Task: estimate the DFT (PBEsol) result for tetragonal Hf₅In₁₁ [P4mm] (in the Ti₅In₁₁ lattice).
Answer: density of states within about 0.4 eV of the Fermi energy 0.376 states/eV per atom

Q: What does DFT-LDA give for triclinic C₄H₈N₃O₄P [P1] (pressure: 3 GPa) (remark: doubtful)?
A: The harmonic mean of the directional hole effective masses is 3.447 m_0.

Q: What does GW (G₀W₀@PBE) give for orthorhombic ferrous disulfide?
A: The calculated bandgap is 0.86 eV.

Task: estimate the DFT (PBEsol) result for MnAg3Se4 [I-42m] (spins ferromagnetic).
Answer: volume per atom 23.8 Å³/atom

Task: estimate the DFT (PBEsol) result for orthorhombic MgSb₂Sn₂ [Cmc2₁].
Answer: density of states within about 0.2 eV of the Fermi energy 0.297 states/eV per atom

Q: What does PET-OMat-S (machine-learned potential) give for tetragonal Ag₆CaGe₂ [P4/mmm] ((001) in-plane biaxial strain of -1%)?
A: The E(ε) − E(0) is 0.598 meV/atom and the mean in-plane stress (negative in compression) is -0.527 GPa.

Task: estimate the PET-OMat-S (machine-learned potential) result for orthorhombic Al₂MoO₈Sb [Cmmm] (remark: not the ground state).
Answer: volume per atom 10.4 Å³/atom

Task: estimate the r2SCAN meta-GGA result for cubic LiLuNiSi [F-43m].
Answer: unit cell dimension a 6.090 Å, density 7.902 g/cc and avg. NN distance r_NN 2.637 Å

Q: What does r2SCAN meta-GGA give for rhombohedral AlInSb₂ [R3m] ((0001) in-plane biaxial strain of +1%)?
A: The harmonic mean of the directional hole effective masses is 0.113 m_0, the E(ε) − E(0) is 2.130 meV/atom and the mean in-plane stress (negative in compression) is 1.036 GPa.

Q: What does DFT (PBEsol) give for LaY3Ge2Mo2O16 [C2] (+1.5% biaxial strain in the (010) plane)?
A: The calculated lowest direct band-gap energy E_dir is 2.336 eV.

Task: estimate the r2SCAN meta-GGA result for trigonal MgSe₂Te₄Zn₅ [P3m1] ((0001) in-plane biaxial strain of +2.4%).
Answer: harmonic mean of the directional hole effective masses 0.337 m_0, E(ε) − E(0) 9.397 meV/atom and mean in-plane stress (negative in compression) 2.262 GPa

Q: What does DFT (PBEsol) give for tetragonal Cu₂FeNi₉ [P4/mmm] (uniaxial [001] strain of -1.2%)?
A: The calculated bandgap is 0.00 eV.

Task: estimate the DFT-LDA result for Cs2TiClBr5 [I4mm] (remark: doubtful).
Answer: conduction-band effective mass 1.96 m_0

Task: estimate the r²SCAN+D3(BJ) result for triclinic C₂₆H₈Br₂F₁₄N₂O₄ [P-1] (pressure: 1 GPa).
Answer: volume per atom 10.6 Å³/atom
When C26H8Br2F14N2O4 (P-1) at ambient pressure is measured, the volume is 11.57 Å³/atom (100 K, diffraction).

Task: estimate the PBEsol+DMFT result for tetragonal Pd₃Sb₄Sr₂ [P-4m2].
Answer: largest paramagnetic-state d-shell local moment at long times 0.019 μB, largest instantaneous d-shell moment m_inst 0.661 μB and mass enhancement m*/m 1.011

Q: What does BEEF-vdW give for tetragonal CuSe₂Tl [P-4m2]?
A: The frequency of the lowest Γ-point optical mode (negative values denote imaginary frequencies) is 39.22 cm^-1.